- MgSiSb<sub>2</sub> in I-42d: r2SCAN net magnetic moment μ 0.00 μB/atom
- Mn<sub>3</sub>TeO<sub>6</sub> in R-3, (0001) face: r2SCAN+U (remark: may be polar) γ<sub>surf</sub> 0.99 J/m^2
- Ga<sub>4</sub>GeSb<sub>2</sub>Se in I-42m: r2SCAN+rVV10 crystallographic density D<sub>x</sub> 5.38 g/cc, decomposition energy (negative if stable) 26 meV/atom, cohesive energy 3.30 eV per atom
- Ti8O15 in P-1: r2SCAN mean atomic volume 10.5 Å3/atom [experiment: volume = 10.51 Å³/atom (diffraction)]
- Pd<sub>5</sub>B<sub>2</sub> in C2/c, (100) face: r2SCAN adsorption energy of intact H<sub>2</sub>S (r²SCAN) -0.81 eV
- Mn<sub>3</sub>N in P6<sub>3</sub>22, (11-21) face: r2SCAN r2SCAN-calculated hydrogen adsorption energy ΔE_H -0.74 eV, r2SCAN-calculated nitrogen adsorption energy ΔE_N -1.72 eV, E<sub>ads</sub>(H) − E<sub>ads</sub>(N) (r2SCAN) 0.98 eV
- MgCd3Te4 in P-43m: DD-RSH-CAM with spin-orbit coupling computed bandgap energy 2.17 eV
- rhombohedral CrBr<sub>3</sub>: r2SCAN+rVV10 mean atomic volume 26.5 Å3/atom [experiment: volume = 25.74 Å³/atom (diffraction)]
- Ga<sub>2</sub>ZnTi in P4/mmm, (101) face: r2SCAN γ<sub>surf</sub> 1.49 J/m^2
- AgCuGa2O4 in P-6m2: r2SCAN+rVV10 crystallographic density D<sub>x</sub> 6.88 g/cc, decomposition energy (negative if stable) 32 meV/atom, cohesive energy 4.61 eV per atom
- In3SbTe3 in Cm, (310) surface: r2SCAN+rVV10 γ<sub>surf</sub> 0.48 J/m^2
- HfTaSe in P4/nmm: r2SCAN+D4 G 48 GPa, Young's modulus 116 GPa
- WSrN<sub>3</sub> in C2/c: r2SCAN+rVV10 mean atomic volume 16.0 Å3/atom
- Ta3TeI3Br4 in P3m1: rev-vdW-DF2 net magnetic moment μ 0.00 μB/atom
- Pd<sub>4</sub>Ge in P-1: revTPSS mean atomic volume 14.5 Å3/atom
- MgAg<sub>2</sub>GeSe<sub>4</sub> in I-4, interstitial selenium: r2SCAN+rVV10, against HSE06's band edges donor CTL below the CB minimum 1.23 eV, deepest defect level measured from the nearest band edge 0.35 eV
- ScGeTe<sub>3</sub> in R-3: r2SCAN+rVV10 crystallographic density D<sub>x</sub> 5.33 g/cc, decomposition energy (negative if stable) -24 meV/atom, cohesive energy 3.91 eV per atom
- Ni<sub>2</sub>GeSi in P2<sub>1</sub>/m, neutral nickel-site vacancy, μ_Ni at the Ni-rich limit: r2SCAN E<sub>f</sub> 1.66 eV
- Sn<sub>7</sub>Pt<sub>8</sub>PdS<sub>8</sub> in P1: HSE06 computed bandgap energy 0.14 eV
- Zn<sub>5</sub>TeSe<sub>4</sub> in I-4m2, neutral selenium-site vacancy, μ_Se at the Se-rich limit: r2SCAN+rVV10 E<sub>f</sub> 3.89 eV
- Tb2CoAl4Ge2 in I4/mmm, #139: r2SCAN (remark: 4f moments left out) net magnetic moment μ 0.00 μB/atom
- IrVHf in Cmcm, neutral vanadium-site vacancy: r2SCAN vacancy-induced change in total magnetic moment 0.00 μ_B
- ScPrSrO<sub>4</sub> in P2<sub>1</sub>2<sub>1</sub>2<sub>1</sub>, (001) face: r2SCAN (remark: 4f levels left out) VBM depth below vacuum 4.40 eV
- CdC<sub>6</sub>O<sub>4</sub>N<sub>10</sub>H<sub>8</sub> in C2/c: r2SCAN+rVV10 incompressibility 22 GPa
- BeZnTe<sub>2</sub> in I-42d: HSE06 mean atomic volume 25.4 Å3/atom
- Sn<sub>8</sub>Cd<sub>3</sub>Be<sub>4</sub>AgP<sub>16</sub> in I-4: r2SCAN crystallographic density D<sub>x</sub> 4.47 g/cc, decomposition energy (negative if stable) 54 meV/atom, cohesive energy 3.34 eV per atom, electronic DOS g(E<sub>F</sub>) 0.15 per eV per atom
- grattarolaite (Fe<sub>3</sub>O<sub>7</sub>P) in R3m: r2SCAN+U formation energy -1.97 eV per atom
- SrHf4N6 in Cmcm: r2SCAN G 117 GPa, Young's modulus 294 GPa
- AgBC<sub>4</sub>N<sub>4</sub> in P-43m: HSE06 mean atomic volume 19.4 Å3/atom
- CuYTe<sub>2</sub> in P3m1: r2SCAN formation energy -1.06 eV per atom
- Pt<sub>5</sub>VTi<sub>2</sub> in Ibam: r2SCAN crystallographic density D<sub>x</sub> 15.40 g/cc, decomposition energy (negative if stable) 27 meV/atom, cohesive energy 6.17 eV per atom, electronic DOS g(E<sub>F</sub>) 0.70 per eV per atom
- CaSO<sub>4</sub> in Cmcm: HSE06 computed minimum direct energy gap 7.55 eV